DFT (PBEsol) run on ZrTi3O8 (Pm) finished: a-axis lattice constant = 6.039 Å, b lattice parameter = 3.790 Å, unit-cell parameter c = 9.187 Å, crystallographic density Dx = 2.865 g/cc, mean nearest-neighbour distance = 1.857 Å, angle between the a and c axes of the conventional cell = 90.81 degrees
PBE+D3(BJ) run on In2SeS (P-6m2), -1.5% uniaxial strain along [11-20], other dimensions held (remark: doubtful: the differences between the cells may be largely numerical noise or rounding) finished: conduction-band effective mass = 0.11 m₀
r2SCAN meta-GGA run on HgZnSe2 (P3m1), at 4.5 GPa finished: calculated smallest valence-to-conduction band gap at the same k-point = 0.168 eV
DFT (PBEsol) run on EuPd2Si2 (I4/mmm) finished: a-axis lattice constant = 4.163 Å, unit-cell parameter c = 9.950 Å, crystallographic density Dx = 8.108 g/cc, mean nearest-neighbour distance = 2.569 Å; vs observed: a = 4.24, c = 9.863 Å (300 K, powder X-ray diffraction)